Relaxed structures from a DFT study of interstitial W in HfO2 (P21/c)

They can include metastable forms and reference structures, such as a clean host or a free molecule. Learned potentials proposed many of the starting structures, and made any amorphous part.

A periodic cell (Hf24O48W, charge -2), relaxed in r2SCAN with forces of up to 0.25 eV/Å left:
73
Lattice="5.9776 -5.1817 -5.2301 5.9776 5.1817 -5.2301 3.3847 0 10.4407" pbc="T T T"
O 8.438 0.872 -7.034
Hf 10.156 -0.206 -6.713
Hf 7.3 -2.831 -6.266
Hf 7.289 2.39 -6.298
O 9.009 -1.715 -6.007
O 10.868 1.246 -5.323
O 6.22 -1.237 -5.182
O 11.364 -1.236 -5.102
O 6.049 3.827 -5.093
O 8.113 1.697 -4.511
O 7.917 -3.23 -4.271
Hf 9.797 -2.342 -4.097
Hf 6.948 0.228 -3.792
Hf 6.673 -5.028 -3.697
Hf 11.993 0.223 -3.688
O 8.678 -0.765 -3.453
O 8.285 3.992 -3.38
O 5.399 1.331 -2.796
O 5.168 -3.806 -2.678
O 10.453 1.357 -2.707
O 5.942 -1.395 -2.637
O 10.937 -1.274 -2.477
O 5.673 3.83 -2.447
O 7.562 -4.366 -1.869
O 2.66 0.916 -1.751
O 7.622 0.86 -1.83
O 12.757 0.885 -1.816
Hf 4.441 -0.233 -1.712
Hf 9.347 -0.207 -1.537
Hf 14.447 -0.228 -1.518
Hf 6.465 -2.826 -1.131
Hf 6.497 2.406 -1.09
O 8.247 -1.797 -0.88
O 3.107 -1.704 -0.836
O 8.189 3.467 -0.82
O 4.826 1.304 -0.15
O 9.968 1.244 -0.121
O 5.611 -1.297 -0.029
O 10.478 -1.256 0.12
W 2.937 0.151 0.327
O 7.214 -3.493 0.779
O 7.159 1.728 0.775
O 12.28 1.715 0.797
Hf 3.891 -2.337 1.02
Hf 8.886 2.821 1.046
Hf 8.912 -2.4 1.066
Hf 5.896 0.187 1.488
Hf 11.101 0.223 1.519
O 7.72 -0.885 1.756
O 12.808 -0.866 1.806
O 7.74 4.303 1.824
O 9.593 -3.883 2.528
O 9.543 1.354 2.469
O 4.553 1.496 2.623
O 4.98 -1.356 2.71
O 10.038 -1.364 2.696
O 10.071 3.864 2.739
Hf 3.331 -0.146 3.414
O 6.763 0.862 3.41
Hf 8.446 -0.224 3.64
Hf 5.563 -2.804 4.142
Hf 5.574 2.374 4.176
O 7.29 -1.729 4.386
O 7.245 3.471 4.42
O 8.991 -3.911 5.118
O 3.997 1.212 5.134
O 9.124 1.244 5.065
O 4.542 -1.302 5.365
O 6.304 1.677 6.05
Hf 8.057 -2.393 6.259
Hf 7.976 2.782 6.327
Hf 5.117 0.166 6.726
O 6.89 -0.876 6.983

A periodic cell (Hf24O48W, charge -1, atomic moments summing to 0.9 μB), relaxed in r2SCAN with forces of up to 0.24 eV/Å left:
73
Lattice="5.9776 -5.1817 -5.2301 5.9776 5.1817 -5.2301 3.3847 0 10.4407" pbc="T T T"
O 8.448 0.871 -7.047
Hf 10.156 -0.207 -6.715
Hf 7.301 -2.792 -6.281
Hf 7.278 2.359 -6.32
O 9.01 -1.714 -6.01
O 10.87 1.245 -5.326
O 6.221 -1.232 -5.183
O 11.354 -1.24 -5.102
O 6.117 3.864 -5.1
O 8.112 1.684 -4.52
O 7.934 -3.241 -4.275
Hf 9.796 -2.339 -4.09
Hf 6.949 0.226 -3.785
Hf 11.997 0.219 -3.691
Hf 6.678 -5.008 -3.636
O 8.675 -0.769 -3.451
O 8.313 3.983 -3.353
O 5.382 1.333 -2.789
O 5.186 -3.807 -2.681
O 10.451 1.352 -2.711
O 5.927 -1.393 -2.633
O 10.937 -1.278 -2.479
O 5.691 3.839 -2.452
O 7.578 -4.363 -1.848
O 7.613 0.859 -1.827
O 12.758 0.882 -1.815
Hf 4.439 -0.233 -1.719
O 2.626 0.893 -1.743
Hf 9.346 -0.204 -1.535
Hf 14.441 -0.225 -1.525
Hf 6.474 -2.817 -1.117
Hf 6.492 2.404 -1.08
O 8.241 -1.787 -0.874
O 3.099 -1.711 -0.83
O 8.178 3.469 -0.809
O 9.971 1.248 -0.124
O 4.8 1.298 -0.14
O 5.575 -1.293 -0.032
O 10.481 -1.256 0.116
W 2.892 0.103 0.3
O 7.209 -3.483 0.785
O 7.151 1.728 0.778
O 12.291 1.715 0.786
Hf 3.879 -2.369 1.026
Hf 8.909 -2.392 1.068
Hf 8.886 2.817 1.052
Hf 5.895 0.193 1.49
Hf 11.11 0.22 1.506
O 7.712 -0.879 1.755
O 12.823 -0.865 1.798
O 7.742 4.306 1.819
O 9.595 -3.872 2.524
O 9.543 1.349 2.467
O 4.529 1.484 2.616
O 4.962 -1.352 2.698
O 10.039 -1.351 2.693
O 10.068 3.861 2.737
O 6.752 0.862 3.407
Hf 3.34 -0.169 3.472
Hf 8.438 -0.218 3.634
Hf 5.564 -2.804 4.135
Hf 5.573 2.376 4.169
O 7.294 -1.733 4.381
O 7.27 3.461 4.417
O 9.051 -3.919 5.119
O 3.999 1.215 5.132
O 9.121 1.252 5.064
O 4.531 -1.292 5.348
O 6.31 1.69 6.054
Hf 8.052 -2.389 6.249
Hf 7.995 2.793 6.307
Hf 5.118 0.173 6.723
O 6.891 -0.874 6.981

A periodic cell (Hf24O48W, charge -1, atomic moments summing to 2.6 μB), relaxed in r2SCAN with forces of up to 0.27 eV/Å left:
73
Lattice="5.9776 -5.1817 -5.2301 5.9776 5.1817 -5.2301 3.3847 0 10.4407" pbc="T T T"
O 8.42 0.817 -6.999
Hf 10.145 -0.223 -6.687
Hf 7.281 2.356 -6.323
Hf 7.26 -2.857 -6.239
O 9.002 -1.757 -6.005
O 10.858 1.252 -5.304
O 6.217 -1.244 -5.177
O 11.352 -1.23 -5.101
O 6.114 3.845 -5.074
O 8.082 1.763 -4.463
O 7.919 -3.317 -4.239
Hf 9.791 -2.37 -4.15
Hf 6.955 0.22 -3.792
Hf 12.006 0.225 -3.689
Hf 6.642 -4.997 -3.574
O 8.686 -0.79 -3.477
O 5.415 1.34 -2.818
O 10.449 1.362 -2.721
O 5.164 -3.803 -2.634
O 5.947 -1.388 -2.614
O 10.928 -1.342 -2.51
O 5.697 3.83 -2.44
O 2.695 0.957 -1.895
O 7.568 -4.381 -1.766
O 7.633 0.846 -1.83
O 12.74 0.864 -1.794
Hf 4.472 -0.19 -1.693
Hf 9.357 -0.214 -1.545
Hf 14.486 -0.208 -1.504
Hf 6.46 -2.815 -1.095
Hf 6.515 2.394 -1.106
O 3.11 -1.761 -0.916
O 8.237 -1.775 -0.862
O 8.203 3.46 -0.788
O 5.009 1.333 -0.187
O 9.975 1.249 -0.128
O 5.569 -1.298 0.013
W 2.615 0.073 0.044
O 10.497 -1.257 0.098
O 7.214 -3.471 0.812
O 7.213 1.734 0.806
O 12.241 1.759 0.823
Hf 3.862 -2.326 1.021
Hf 8.92 -2.378 1.072
Hf 8.91 2.808 1.093
Hf 5.968 0.201 1.465
Hf 11.115 0.205 1.512
O 7.723 -0.873 1.757
O 12.834 -0.859 1.802
O 7.76 4.319 1.819
O 2.447 -0.968 1.894
O 9.579 -3.881 2.517
O 4.402 1.335 2.498
O 9.548 1.336 2.476
O 10.022 -1.363 2.686
O 4.916 -1.31 2.697
O 10.088 3.844 2.723
O 6.732 0.86 3.373
Hf 8.457 -0.232 3.648
Hf 3.356 -0.207 3.701
Hf 5.573 -2.813 4.131
Hf 5.578 2.365 4.106
O 7.277 -1.718 4.386
O 7.275 3.445 4.394
O 4.004 1.242 5.113
O 9.121 1.232 5.056
O 8.92 -3.902 5.174
O 4.514 -1.247 5.333
O 6.306 1.699 5.985
Hf 8.043 -2.379 6.283
Hf 7.987 2.787 6.297
Hf 5.161 0.202 6.741
O 6.916 -0.837 6.978

A periodic cell (Hf24O48W, charge -1, atomic moments summing to 0.9 μB), relaxed in r2SCAN with forces of up to 0.40 eV/Å left:
73
Lattice="5.9776 -5.1817 -5.2301 5.9776 5.1817 -5.2301 3.3847 0 10.4407" pbc="T T T"
O 8.512 0.846 -7.039
Hf 10.221 -0.23 -6.751
Hf 7.29 -2.795 -6.264
Hf 7.387 2.385 -6.316
O 9.066 -1.748 -6.03
O 10.841 1.243 -5.343
O 6.384 -1.29 -5.131
O 11.36 -1.265 -5.108
O 6.216 3.928 -5.06
O 8.075 -3.477 -4.385
O 8.111 1.717 -4.402
Hf 9.776 -2.381 -4.135
Hf 9.787 2.812 -4.12
Hf 6.872 0.215 -3.723
Hf 11.979 0.189 -3.694
O 8.581 -0.885 -3.424
O 5.319 -3.836 -2.699
O 5.275 1.316 -2.737
O 10.398 1.311 -2.733
O 10.866 -1.383 -2.514
O 5.752 -1.311 -2.532
O 5.81 3.826 -2.477
O 7.629 -4.317 -1.761
O 12.629 0.722 -1.761
O 7.599 0.86 -1.817
O 2.475 0.865 -1.745
Hf 4.23 -0.198 -1.524
Hf 9.324 -0.244 -1.538
Hf 14.368 -0.252 -1.435
Hf 6.431 -2.816 -1.08
Hf 11.531 2.307 -1.107
Hf 6.465 2.374 -1.087
O 3.08 -1.691 -0.772
O 8.127 -1.711 -0.798
O 8.191 3.435 -0.802
O 4.881 1.246 -0.117
O 9.96 1.21 -0.12
O 10.466 -1.275 0.087
O 5.381 -1.238 0.103
O 7.172 1.731 0.803
O 12.32 1.704 0.771
O 7.1 -3.409 0.872
Hf 8.865 -2.36 1.123
Hf 8.881 2.786 1.092
Hf 6.035 0.205 1.527
Hf 11.163 0.189 1.482
Hf 0.915 0.212 1.577
O 2.634 -0.877 1.848
O 12.887 -0.889 1.781
O 7.775 -0.793 1.792
O 7.732 4.316 1.819
O 4.454 1.296 2.519
O 9.657 1.353 2.451
O 9.388 -3.793 2.633
O 4.95 -1.375 2.701
O 10.162 -1.379 2.67
O 9.95 3.843 2.811
O 6.92 0.975 3.362
Hf 8.664 -0.159 3.667
Hf 3.429 -0.2 3.751
O 7.428 -1.962 4.211
Hf 5.484 2.296 4.209
O 7.256 3.391 4.461
W 6.5 -0.241 5.048
O 9.302 1.34 5.078
O 9.132 -3.956 5.178
O 3.779 1.298 5.238
O 4.495 -1.305 5.396
O 6.271 1.655 6.075
Hf 8.058 -2.353 6.237
Hf 8.057 2.766 6.292
Hf 4.901 0.226 6.967
O 6.672 -0.958 7.063

A periodic cell (Hf24O48W, charge -1, atomic moments summing to 2.6 μB), relaxed in r2SCAN with forces of up to 0.30 eV/Å left:
73
Lattice="5.9776 -5.1817 -5.2301 5.9776 5.1817 -5.2301 3.3847 0 10.4407" pbc="T T T"
O 8.489 0.839 -7.033
Hf 10.21 -0.223 -6.745
Hf 7.307 -2.82 -6.286
Hf 7.362 2.38 -6.3
O 9.086 -1.778 -6.058
O 10.829 1.24 -5.331
O 6.43 -1.297 -5.178
O 11.351 -1.266 -5.105
O 6.229 3.934 -5.06
O 8.072 -3.481 -4.389
O 8.073 1.72 -4.396
Hf 9.776 -2.387 -4.135
Hf 9.77 2.8 -4.109
Hf 6.84 0.191 -3.728
Hf 11.969 0.197 -3.689
O 8.587 -0.882 -3.44
O 5.327 -3.836 -2.689
O 5.26 1.321 -2.724
O 10.399 1.325 -2.724
O 10.877 -1.378 -2.514
O 5.77 -1.318 -2.519
O 5.801 3.83 -2.48
O 7.625 -4.325 -1.761
O 2.454 0.817 -1.751
O 7.59 0.847 -1.823
O 12.643 0.777 -1.757
Hf 4.21 -0.219 -1.512
Hf 9.319 -0.242 -1.545
Hf 14.374 -0.236 -1.442
Hf 6.429 -2.821 -1.074
Hf 6.438 2.356 -1.096
O 3.068 -1.719 -0.759
O 8.135 -1.727 -0.815
O 8.133 3.433 -0.809
O 4.857 1.229 -0.103
O 9.976 1.212 -0.133
O 5.368 -1.26 0.117
O 10.467 -1.268 0.069
O 7.149 1.701 0.784
O 12.324 1.742 0.773
O 7.113 -3.426 0.858
Hf 8.889 -2.384 1.09
Hf 8.834 2.772 1.103
Hf 6.014 0.19 1.527
Hf 11.182 0.206 1.452
Hf 0.916 0.215 1.578
O 7.78 -0.822 1.766
O 12.909 -0.829 1.765
O 7.714 4.317 1.828
O 2.64 -0.877 1.854
O 9.653 1.335 2.436
O 4.456 1.293 2.533
O 9.402 -3.811 2.61
O 10.185 -1.397 2.63
O 4.97 -1.352 2.734
O 9.935 3.825 2.813
O 6.927 0.953 3.334
Hf 8.707 -0.201 3.57
Hf 3.403 -0.218 3.761
Hf 5.557 -2.829 4.147
O 7.425 -1.874 4.245
Hf 5.512 2.309 4.208
O 7.267 3.404 4.462
O 9.235 1.321 5.07
O 9.13 -3.954 5.174
W 6.765 -0.076 5.192
O 3.802 1.28 5.213
O 4.36 -1.349 5.413
Hf 8.091 -2.343 6.241
O 6.255 1.755 6.151
Hf 8.068 2.81 6.322
Hf 4.901 0.173 6.915
O 6.678 -0.974 7.123

A periodic cell (Hf24O48W, charge +4), relaxed in r2SCAN with forces of up to 0.83 eV/Å left:
73
Lattice="5.9776 -5.1817 -5.2301 5.9776 5.1817 -5.2301 3.3847 0 10.4407" pbc="T T T"
O 8.485 0.952 -7.017
Hf 10.143 -0.171 -6.707
Hf 7.273 -2.716 -6.331
Hf 7.282 2.399 -6.288
O 8.99 -1.668 -5.965
O 10.886 1.326 -5.322
O 6.253 -1.241 -5.146
O 11.358 -1.19 -5.087
O 6.241 3.964 -5.064
O 8.046 -3.522 -4.431
O 8.112 1.693 -4.447
Hf 9.849 -2.201 -4.112
Hf 9.843 2.635 -4.076
Hf 6.955 0.22 -3.751
Hf 12.097 0.217 -3.675
Hf 6.632 -4.976 -3.572
O 8.63 -0.849 -3.383
O 5.404 1.349 -2.781
O 5.228 -3.832 -2.679
O 10.479 1.229 -2.696
O 5.924 -1.421 -2.577
O 10.92 -1.469 -2.456
O 5.767 3.866 -2.447
O 7.613 -4.321 -1.83
Hf 4.454 -0.217 -1.834
O 7.643 0.877 -1.811
O 12.795 0.869 -1.801
Hf 9.35 -0.213 -1.477
Hf 14.5 -0.198 -1.516
O 2.582 0.803 -1.519
Hf 6.516 -2.835 -1.085
Hf 6.523 2.402 -1.094
O 8.158 -1.695 -0.757
O 8.185 3.484 -0.818
O 3.013 -1.554 -0.676
O 4.826 1.378 -0.205
O 9.99 1.269 -0.101
O 10.497 -1.239 0.147
O 5.209 -1.071 0.134
W 3.306 0.202 0.313
O 7.225 -3.454 0.813
O 7.178 1.743 0.789
O 12.308 1.728 0.794
Hf 8.947 -2.364 1.098
Hf 8.937 2.796 1.096
Hf 11.132 0.252 1.543
Hf 6.146 0.213 1.564
O 2.54 -0.948 1.764
O 7.76 -0.879 1.837
O 12.853 -0.837 1.847
O 7.786 4.298 1.843
O 4.199 1.052 2.088
O 9.665 -3.839 2.508
O 9.534 1.358 2.513
O 4.885 -1.406 2.74
O 10.041 -1.295 2.729
O 10.104 3.871 2.739
O 6.646 0.881 3.438
Hf 3.394 -0.23 3.727
Hf 8.48 -0.186 3.723
Hf 5.607 -2.831 4.146
Hf 5.669 2.46 4.285
O 7.311 -1.715 4.397
O 7.351 3.483 4.483
O 4.048 1.267 5.046
O 9.135 -3.892 5.136
O 9.136 1.288 5.103
O 4.503 -1.243 5.35
Hf 8.044 -2.401 6.24
O 6.322 1.75 6.17
Hf 8.048 2.833 6.353
Hf 5.128 0.163 6.721
O 6.879 -0.868 6.963

A periodic cell (Hf48O96W, charge -2), relaxed in r2SCAN with forces of up to 0.16 eV/Å left:
145
Lattice="-4.249 10.3634 -5.2171 -4.249 -10.3634 -5.2171 -6.8419 0 10.4537" pbc="T T T"
Hf -7.816 0.161 -8.912
O -8.807 -1.355 -7.696
O -6.832 -4.29 -7.052
O -6.935 0.868 -7.064
Hf -10.294 -0.195 -6.731
Hf -7.985 -2.772 -6.332
Hf -8.042 2.393 -6.333
O -6.302 3.468 -6.054
O -6.303 -1.684 -6.031
O -4.62 -9.074 -5.318
O -4.485 -3.915 -5.342
O -9.596 1.264 -5.337
O -4.48 1.27 -5.32
O -4.492 6.437 -5.334
O -9.113 -1.234 -5.15
O -4.202 9.025 -5.103
O -7.286 -3.444 -4.434
O -7.274 1.745 -4.449
Hf -10.643 -2.408 -4.19
Hf -5.551 -2.331 -4.189
Hf -5.548 2.804 -4.156
Hf -5.584 -7.543 -4.141
Hf -5.657 7.96 -4.121
Hf -8.408 0.222 -3.76
Hf -8.455 -4.961 -3.714
Hf -3.351 -4.936 -3.699
Hf -3.368 0.217 -3.726
Hf -8.486 5.388 -3.691
Hf -3.324 5.421 -3.712
O -6.75 -6.04 -3.425
O -11.822 -0.898 -3.442
O -6.711 -0.835 -3.444
O -6.753 4.312 -3.427
O -9.963 1.339 -2.769
O -5.057 -8.957 -2.68
O -10.032 -3.87 -2.748
O -4.933 -3.83 -2.741
O -4.927 1.342 -2.728
O -4.91 6.5 -2.746
O -9.412 -1.416 -2.619
O -4.419 -6.483 -2.508
O -4.436 -1.319 -2.513
O -9.549 3.847 -2.485
O -4.437 3.845 -2.496
O -7.708 -4.346 -1.828
O -2.63 -4.294 -1.799
O -7.721 0.857 -1.818
O -2.625 0.879 -1.808
O -7.714 6.062 -1.818
Hf -10.894 -0.246 -1.686
O -12.69 0.908 -1.735
Hf -6 -5.396 -1.535
Hf -6.002 -0.217 -1.532
Hf -5.994 4.966 -1.547
Hf -8.866 -2.828 -1.11
Hf -3.831 -2.801 -1.105
Hf -8.882 2.379 -1.072
Hf -3.788 2.378 -1.091
Hf -8.91 7.558 -1.09
O -7.18 -6.906 -0.8
O -7.112 -1.775 -0.85
O -12.237 -1.697 -0.801
O -2.155 -1.714 -0.828
O -7.184 3.467 -0.814
O -2.094 3.492 -0.813
O -7.192 8.638 -0.823
O -10.429 -3.948 -0.112
O -5.375 -3.946 -0.119
O -10.518 1.306 -0.13
O -5.376 1.262 -0.123
O -5.333 6.449 -0.15
O -10.467 6.457 -0.099
O -9.735 -1.299 -0.009
O -9.953 -6.449 0.148
O -4.869 -6.442 0.111
O -4.876 -1.244 0.121
O -4.89 3.936 0.115
O -9.958 3.965 0.126
W -12.402 0.157 0.358
O -8.135 -8.657 0.828
O -8.123 -3.501 0.797
O -3.094 -3.478 0.789
O -8.182 1.722 0.79
O -3.086 1.753 0.813
O -8.128 6.892 0.776
Hf -11.459 -2.353 1.038
O -13.386 1.958 0.974
Hf -6.43 -7.552 1.08
Hf -6.457 -2.359 1.089
Hf -6.471 2.808 1.087
Hf -11.531 2.876 1.154
Hf -9.31 -4.969 1.546
Hf -9.46 0.192 1.511
Hf -4.245 0.233 1.52
Hf -9.33 5.435 1.544
O -7.601 -6.067 1.828
O -7.638 -0.882 1.802
O -2.539 -0.843 1.789
O -7.625 4.312 1.819
O -12.687 4.423 1.818
O -13.038 -1.183 1.872
O -10.859 -3.865 2.517
O -5.785 -3.844 2.502
O -5.811 1.35 2.494
O -10.885 6.579 2.524
O -10.774 1.529 2.637
O -10.369 -1.362 2.721
O -5.311 -1.331 2.727
O -5.304 3.846 2.735
O -10.405 -6.538 2.753
O -10.389 3.954 2.766
O -10.38 9.069 2.761
O -8.563 -4.306 3.432
Hf -12.021 -0.129 3.437
O -8.568 0.878 3.436
O -3.526 0.864 3.432
O -8.549 6.115 3.393
Hf -11.966 -5.395 3.701
Hf -6.868 -5.402 3.719
Hf -6.902 -0.205 3.678
Hf -11.985 5.003 3.718
Hf -6.861 4.981 3.697
Hf -9.77 -2.793 4.149
Hf -4.665 2.382 4.147
Hf -9.761 -8.004 4.211
Hf -9.728 2.407 4.191
Hf -9.761 7.59 4.174
O -8.041 -6.889 4.449
O -8.023 -1.727 4.423
O -8.003 3.488 4.45
O -6.205 1.256 5.132
O -10.862 -6.408 5.339
O -10.789 -1.269 5.344
O -5.713 -1.245 5.363
O -10.834 3.938 5.359
O -9.014 -3.433 6.045
O -8.962 6.841 5.961
O -8.985 1.716 6.06
Hf -7.299 -2.348 6.319
Hf -7.267 2.8 6.344
Hf -5.061 0.201 6.769
O -8.46 -0.852 7.039
O -8.462 4.297 7.043
O -6.598 1.314 7.763
Hf -7.759 -0.22 8.946

A periodic cell (Hf48O96W, charge -1, atomic moments summing to 0.9 μB), relaxed in r2SCAN with forces of up to 0.26 eV/Å left:
145
Lattice="-4.249 10.3634 -5.2171 -4.249 -10.3634 -5.2171 -6.8419 0 10.4537" pbc="T T T"
Hf -7.587 0.216 -8.878
O -8.672 -1.333 -7.695
O -6.857 -4.307 -7.015
O -6.848 0.889 -6.996
Hf -10.243 -0.22 -6.717
Hf -8.026 -2.801 -6.288
Hf -8.03 2.382 -6.28
O -6.319 -1.719 -6
O -6.352 3.51 -5.998
O -4.506 -9.109 -5.334
O -4.525 -3.964 -5.314
O -9.607 1.26 -5.32
O -4.507 6.457 -5.332
O -4.724 1.322 -5.211
O -9.109 -1.249 -5.075
O -7.312 -3.454 -4.387
O -7.299 6.922 -4.393
O -7.362 1.782 -4.349
Hf -5.569 -7.544 -4.109
Hf -10.694 -2.374 -4.112
Hf -5.616 -2.371 -4.114
Hf -5.614 2.849 -4.094
Hf -5.568 7.997 -4.122
Hf -8.482 -4.956 -3.652
Hf -3.358 -4.951 -3.693
Hf -8.484 0.229 -3.669
Hf -8.484 5.417 -3.666
Hf -3.355 5.401 -3.684
Hf -3.61 0.248 -3.477
O -6.758 -6.042 -3.386
O -11.863 -0.868 -3.394
O -6.766 -0.839 -3.38
O -6.769 4.364 -3.384
O -4.912 -9.021 -2.711
O -10.048 -3.844 -2.695
O -4.926 -3.835 -2.709
O -10.049 1.344 -2.689
O -4.924 6.53 -2.712
O -5.082 1.434 -2.582
O -4.442 -6.505 -2.481
O -9.565 -1.336 -2.465
O -9.551 3.855 -2.461
O -4.438 3.885 -2.462
O -4.536 -1.329 -2.413
O -7.729 -4.303 -1.771
O -2.618 -4.288 -1.807
O -12.86 0.863 -1.792
O -7.73 6.051 -1.778
O -7.787 0.848 -1.742
O -2.667 0.903 -1.738
Hf -5.99 -5.373 -1.507
Hf -11.131 -0.213 -1.503
Hf -6.019 4.986 -1.501
Hf -6.086 -0.211 -1.43
Hf -8.932 -2.815 -1.051
Hf -3.794 -2.802 -1.056
Hf -8.896 7.555 -1.063
Hf -8.917 2.387 -1.049
Hf -3.831 2.423 -1.014
O -7.14 -6.872 -0.774
O -12.316 -1.709 -0.784
O -7.216 -1.741 -0.764
O -2.092 -1.696 -0.788
O -7.183 3.463 -0.78
O -2.089 3.479 -0.769
O -7.143 8.616 -0.8
O -10.494 -3.922 -0.093
O -5.364 -3.905 -0.09
O -10.473 1.251 -0.073
O -5.369 1.256 -0.05
O -10.461 6.417 -0.079
O -5.351 6.441 -0.093
O -9.994 -6.419 0.135
O -4.856 -6.408 0.136
O -9.993 -1.25 0.138
O -4.891 -1.248 0.139
O -9.995 3.918 0.151
O -4.889 3.934 0.158
O -8.092 -8.634 0.843
O -13.293 -3.451 0.824
O -13.276 1.715 0.834
O -8.162 1.731 0.825
O -3.045 1.751 0.846
O -8.14 6.879 0.835
O -8.187 -3.452 0.858
Hf -6.415 -7.546 1.116
Hf -11.572 -2.369 1.111
Hf -6.45 -2.372 1.13
Hf -11.557 2.803 1.124
Hf -6.455 2.817 1.124
Hf -9.341 -4.984 1.544
Hf -4.192 0.212 1.529
Hf -9.306 0.211 1.551
Hf -9.352 5.405 1.559
O -7.606 -6.047 1.819
O -7.56 -0.821 1.798
O -2.462 -0.846 1.805
O -12.745 4.314 1.823
O -7.638 4.304 1.849
O -12.728 -0.869 1.853
O -10.927 -3.871 2.509
O -5.819 -3.859 2.53
O -10.892 1.317 2.544
O -5.703 1.378 2.494
O -10.906 6.542 2.514
O -10.433 -6.553 2.734
O -10.419 -1.373 2.719
O -5.192 -1.384 2.694
O -10.455 3.84 2.749
O -5.315 3.878 2.757
O -3.453 0.855 3.441
O -8.429 0.988 3.369
O -8.65 -4.421 3.454
O -8.613 6.054 3.451
Hf -11.995 -5.421 3.714
Hf -6.888 -5.405 3.723
Hf -6.672 -0.148 3.691
Hf -6.909 4.946 3.737
Hf -11.994 4.979 3.714
Hf -11.924 -0.19 3.768
Hf -9.793 -2.872 4.133
Hf -4.577 2.414 4.134
Hf -9.791 7.574 4.14
Hf -9.77 -7.999 4.155
O -7.932 -1.946 4.232
Hf -9.856 2.331 4.221
O -8.038 -6.938 4.437
O -8.088 3.443 4.465
W -8.843 -0.224 5.059
O -6.037 1.354 5.101
O -5.583 -1.29 5.32
O -10.856 9.12 5.345
O -10.843 -6.452 5.357
O -10.879 -1.286 5.405
O -10.873 3.95 5.365
O -9.022 -3.461 6.02
O -9.082 1.681 6.083
Hf -7.291 -2.339 6.243
Hf -7.304 2.775 6.298
Hf -5.087 0.228 6.729
O -8.498 4.278 7.05
O -8.673 -0.931 7.07
O -6.693 1.313 7.72
O -6.22 -1.302 7.926
Hf -7.762 -0.199 8.931

A periodic cell (Hf24O48W, charge -2), relaxed in r2SCAN with forces of up to 0.45 eV/Å left:
73
Lattice="5.9776 -5.1817 -5.2301 5.9776 5.1817 -5.2301 3.3847 0 10.4407" pbc="T T T"
W 9.067 -2.422 -7.891
O 8.577 0.88 -7.025
Hf 10.255 -0.307 -6.892
Hf 7.378 2.36 -6.434
Hf 7.134 -2.681 -6.209
O 8.957 -1.688 -5.871
O 10.878 1.26 -5.331
O 6.403 4.004 -5.265
O 11.356 -1.285 -5.153
O 6.123 -1.233 -5.037
O 8.014 -3.406 -4.384
O 8.04 1.761 -4.428
Hf 4.956 2.809 -4.325
Hf 9.782 2.799 -4.16
Hf 9.768 -2.364 -4.111
Hf 6.909 0.207 -3.701
Hf 11.991 0.213 -3.742
O 8.599 -0.864 -3.388
O 5.364 1.287 -2.779
O 10.415 1.318 -2.771
O 5.348 -3.816 -2.709
O 6.082 3.846 -2.608
O 5.781 -1.334 -2.475
O 10.93 -1.322 -2.517
O 7.649 -4.291 -1.804
O 2.47 0.903 -1.768
O 7.597 0.857 -1.804
O 12.706 0.852 -1.828
Hf 14.46 -0.19 -1.591
Hf 4.253 -0.216 -1.527
Hf 9.332 -0.175 -1.515
Hf 6.436 -2.817 -1.093
Hf 11.522 2.335 -1.072
Hf 6.432 2.404 -1.122
O 3.104 -1.738 -0.851
O 8.148 -1.707 -0.806
O 8.155 3.481 -0.837
O 9.867 1.364 -0.244
O 4.837 1.265 -0.12
O 5.361 -1.239 0.102
O 10.429 -1.2 0.056
O 7.2 -3.458 0.8
O 7.157 1.739 0.789
O 12.21 1.716 0.812
Hf 8.872 -2.338 1.092
Hf 8.934 2.767 1.05
O 13.242 -0.665 1.495
Hf 0.915 0.242 1.51
Hf 5.963 0.241 1.493
Hf 11.247 -0.12 1.723
O 7.619 -0.853 1.776
O 2.696 -0.801 1.754
O 7.74 4.321 1.755
O 9.457 -3.859 2.497
O 9.55 1.331 2.471
O 4.409 1.358 2.514
O 10.074 3.858 2.64
O 4.924 -1.352 2.723
O 9.731 -1.276 2.799
O 6.673 0.905 3.376
Hf 3.366 -0.214 3.689
Hf 8.345 -0.159 3.71
Hf 5.582 2.428 4.144
O 7.379 3.414 4.315
O 7.241 -1.713 4.444
O 9.232 1.247 5.017
O 9.034 -3.927 5.127
O 4.05 1.31 5.135
O 4.488 -1.201 5.316
O 6.515 1.639 5.929
Hf 7.925 -2.409 6.34
Hf 5.11 0.26 6.753
O 6.828 -0.845 7.055
